Computed values

Calculations on 2H delafossite AgAlO2 with hybrid DFT (HSE06) yield a lattice parameter a of 2.889 Å, a unit-cell parameter c of 12.22 Å, a density of 6.276 g/cm^3, an average nearest-neighbor distance of 1.966 Å and a mean nearest-neighbour (NN) distance of aluminum for a coordination number of 6 of 1.921 Å. Experiment gives AgAlO2 (P63/mmc) a = 2.896, c = 12.219 Å (structure determination). With DFT-PBEsol, we obtain for Ag2AuS2 in I4/mmm, #139 a lattice parameter a of 3.587 Å, a unit-cell parameter c of 15.38 Å, a density of 8.001 g/cm^3, an average nearest-neighbor distance of 2.399 Å and a mean nearest-neighbour (NN) distance of silver for a coordination number of 4 of 2.537 Å. Calculations on Cd2HgSe2Te in Imm2, #44 with hybrid DFT (HSE06) yield a lattice parameter a of 4.456 Å, a cell length b of 4.463 Å, a unit-cell parameter c of 18.77 Å, a density of 6.324 g/cm^3, an average nearest-neighbor distance of 2.701 Å and a mean nearest-neighbour (NN) distance of mercury for a coordination number of 4 of 2.753 Å. With DFT (r2SCAN), we obtain for Ni2PdTa in Pmmn, #59 a lattice parameter a of 4.351 Å, a cell length b of 5.307 Å, a unit-cell parameter c of 4.559 Å, a density of 12.77 g/cm^3, an average nearest-neighbor distance of 2.587 Å and a mean nearest-neighbour (NN) distance of nickel for a coordination number of 12 of 2.645 Å. With HSE06+D3, we obtain for a free-standing 2D crystal of Ca2In2S5 (two layers, parallel, S over In) a lattice parameter a of 4.010 Å, an average nearest-neighbor distance of 2.544 Å, a thickness t measured between outermost atomic centres of 29.44 Å and a center-to-center interlayer distance of 16.30 Å. Calculations on Cu2LaNi in R3m, #160 with DFT (r2SCAN) yield a lattice parameter a of 4.154 Å, a unit-cell parameter c of 14.40 Å, a density of 7.515 g/cm^3, an average nearest-neighbor distance of 2.535 Å and a mean nearest-neighbour (NN) distance of nickel for a coordination number of 10 of 2.707 Å. Calculations on TaNb in R-3m with DFT (r2SCAN) yield a lattice parameter a of 5.342 Å, a unit-cell parameter c of 13.49 Å, a density of 12.28 g/cm^3, an average nearest-neighbor distance of 2.835 Å and a mean nearest-neighbour (NN) distance of tantalum for a coordination number of 6 of 3.008 Å. Calculations on CoSn2 in I4/mcm, #140 with DFT (r2SCAN) yield a lattice parameter a of 6.312 Å, a unit-cell parameter c of 5.425 Å, a density of 9.106 g/cm^3, an average nearest-neighbor distance of 2.714 Å and a mean nearest-neighbour (NN) distance of tin for a coordination number of 15 of 3.138 Å. When it is measured, a = 6.36 Å (tI12). With r2SCAN+rVV10, we obtain for a sheet of CrSCl (two layers, turned 180°, Cl over Cl) a lattice parameter a of 3.420 Å, an average nearest-neighbor distance of 2.379 Å, a thickness t measured between outermost atomic centres of 8.595 Å and a center-to-center interlayer distance of 5.861 Å. Calculations on Al2NiPt2Ti in Amm2, #38 with DFT (r2SCAN) yield a lattice parameter a of 3.922 Å, a cell length b of 3.858 Å, a unit-cell parameter c of 11.20 Å, a density of 10.79 g/cm^3, an average nearest-neighbor distance of 2.569 Å and a mean nearest-neighbour (NN) distance of aluminum for a coordination number of 12 of 2.695 Å. With hybrid DFT (HSE06), we obtain for Ca6GeO2Si in P4/mmm, #123 (2 + 2 superlattice) (remark: doubtful: differences from other cells or methods may come from unequal k-meshes, smearings or other settings) a lattice parameter a of 4.709 Å, a unit-cell parameter c of 18.84 Å, a mean nearest-neighbour (NN) distance of germanium for a coordination number of 12 of 3.333 Å and a mean nearest-neighbour (NN) distance of silicon for a coordination number of 12 of 3.328 Å. With DFT (r2SCAN), we obtain for ScSb in P63/mmc a lattice parameter a of 4.165 Å, a unit-cell parameter c of 13.75 Å, a density of 5.362 g/cm^3, an average nearest-neighbor distance of 2.946 Å and a mean nearest-neighbour (NN) distance of antimony for a coordination number of 6 of 2.956 Å. Calculations on ZrMnZn3Cu in R3m with DFT-PBEsol yield a lattice parameter a of 4.950 Å, a unit-cell parameter c of 11.95 Å, a density of 7.974 g/cm^3, an average nearest-neighbor distance of 2.588 Å and a mean nearest-neighbour (NN) distance of copper for a coordination number of 6 of 2.451 Å. With DFT (r2SCAN), we obtain for Mg4Pd3Pt3Ta2 in P4/mmm, #123 (1 + 1 superlattice) (remark: doubtful: the k-mesh, or the interpolation on it, may be too coarse) a lattice parameter a of 4.149 Å and a unit-cell parameter c of 10.97 Å. With DFT-PBEsol, we obtain for TiNiGeSi in Pm a lattice parameter a of 5.941 Å, a cell length b of 2.886 Å, a unit-cell parameter c of 6.499 Å, a density of 6.179 g/cm^3, an average nearest-neighbor distance of 2.412 Å and a β (conventional cell) of 91.47 deg. With r2SCAN+rVV10, we obtain for a free-standing 2D crystal of GeSnTe2 a lattice parameter a of 4.121 Å, an average nearest-neighbor distance of 2.847 Å and a thickness t measured between outermost atomic centres of 5.481 Å. Calculations on GePdPt in P63mc, #186 with DFT (r2SCAN) yield a lattice parameter a of 4.091 Å, a unit-cell parameter c of 6.631 Å, a density of 12.93 g/cm^3, an average nearest-neighbor distance of 2.508 Å and a mean nearest-neighbour (NN) distance of germanium for a coordination number of 7 of 2.521 Å. With DFT-PBEsol, we obtain for Co3Ni in C2/m, #12 a lattice parameter a of 8.118 Å, a cell length b of 2.438 Å, a unit-cell parameter c of 4.249 Å, a density of 9.442 g/cm^3, an average nearest-neighbor distance of 2.438 Å and a β (conventional cell) of 99.91 deg. With DFT-PBEsol, we obtain for CrHfN4Ti2 in Cm, #8 a lattice parameter a of 9.800 Å, a cell length b of 3.032 Å, a unit-cell parameter c of 5.260 Å, a density of 8.246 g/cm^3, an average nearest-neighbor distance of 2.042 Å and a β (conventional cell) of 99.94 deg. Calculations on Cu2SnSb in P-6m2 with DFT (r2SCAN) yield a lattice parameter a of 4.171 Å, a unit-cell parameter c of 5.050 Å, a density of 8.024 g/cm^3, an average nearest-neighbor distance of 2.617 Å and a mean nearest-neighbour (NN) distance of antimony for a coordination number of 6 of 2.717 Å. Calculations on In2SbAs in Cm with DFT (r2SCAN) yield a lattice parameter a of 16.60 Å, a cell length b of 4.473 Å, a unit-cell parameter c of 7.737 Å, a density of 5.565 g/cm^3, an average nearest-neighbor distance of 2.703 Å and a β (conventional cell) of 117.6 deg. With DFT (r2SCAN), we obtain for rock-salt NZr a lattice parameter a of 4.588 Å, a density of 7.239 g/cm^3, an average nearest-neighbor distance of 2.294 Å and a mean nearest-neighbour (NN) distance of nitrogen for a coordination number of 6 of 2.294 Å. Experiment gives it a = 4.62 Å (NaCl type (B1)) and a density of 7.32 g/cm³ (cubic, 293 K). Calculations on Ti2FeIr in Fm-3m with DFT-PBEsol yield a lattice parameter a of 6.028 Å, a density of 10.43 g/cm^3, an average nearest-neighbor distance of 2.610 Å and a mean nearest-neighbour (NN) distance of iridium for a coordination number of 8 of 2.610 Å. With DFT (r2SCAN), we obtain for BaCuBi in P63/mmc a lattice parameter a of 4.720 Å, a unit-cell parameter c of 9.604 Å, a density of 7.346 g/cm^3, an average nearest-neighbor distance of 3.027 Å and a mean nearest-neighbour (NN) distance of bismuth for a coordination number of 3 of 2.725 Å. Experimentally, BaCuBi (P63/mmc) has a = 4.726, c = 9.438 Å (diffraction).